According to PBE+D3(BJ), WMoS2Se2 (P-6m2) (+1.5% biaxial strain in the (0001) plane) has an a-axis lattice constant of 3.262 Å, a unit-cell edge length c of 12.35 Å, a mass per unit volume of 7.323 g/cm3, a mean nearest-neighbor separation of 2.479 Å, a minimum distance from W to its nearest neighbors of 2.533 Å and a longest W–neighbour distance in the first coordination sphere of 2.533 Å.
According to DFT-PBE, wurtzite SiGe (P6_3mc, hexagonal) (-1% uniaxial strain along [1-100]) has a mean lateral strain ε_lat of 0.172 %.
According to DFT-PBEsol, RuTiZrSr3O9 (P3m1, trigonal) (-0.8% uniaxial strain along [0001]) has an a-axis lattice constant of 5.624 Å, a unit-cell edge length c of 6.835 Å, a mass per unit volume of 5.739 g/cm3, a mean nearest-neighbor separation of 2.116 Å, a minimum distance from Ru to its nearest neighbors of 1.945 Å and a longest Ru–neighbour distance in the first coordination sphere of 1.968 Å.
According to DFT-PBEsol, GeSn3O8 (P312, trigonal) (remark: doubtful) has a hole effective mass (harmonic mean over directions) of 5.502 m₀.
At the SevenNet-0 (machine-learned potential) level, CoMnZr12Te4 (P-62m, hexagonal) (+3% biaxial strain in the (0001) plane) shows a cell volume per atom of 22.1 Å³/atom.
According to PET-OMat-S (machine-learned potential), MoWO6 (P4cc, tetragonal) (-1.5% biaxial strain in the (001) plane) has a cell volume per atom of 13.8 Å³/atom.
At the DFT-PBE level, SnReSe4 (P-3m1) (remark: doubtful: it includes the strain energy of another functional's geometry) shows a formation energy from the elements of 0.02 eV per atom.
In experiments on PdLa (Cmcm), the formation enthalpy is -150 kJ/mol (298 K, high temperature calorimetry). At the DFT-PBEsol level, PdLa (Cmcm, orthorhombic) shows a formation energy from the elements of -0.77 eV per atom.
Experimentally, unstrained La2O2S (P-3m1) has a volume of 19.70 Å³/atom (diffraction). According to DFT-PBEsol, hexagonal lanthanum oxysulfide (+1.2% uniaxial strain along [0001]) has a cell volume per atom of 19.3 Å³/atom.
According to DFT-PBEsol, Cu10HfSr (P6/mmm, hexagonal) (-0.75% biaxial strain in the (10-10) plane) (remark: doubtful) has a mean in-plane normal stress in the tension-positive convention of -1.562 GPa.
At the MS2 level, AgKBrI (R3m, rhombohedral) shows a calculated electronic band gap of 2.53 eV.
According to GW (G0W0 from PBE), InTaN2F2 (P-4m2) has a calculated electronic band gap of 1.99 eV.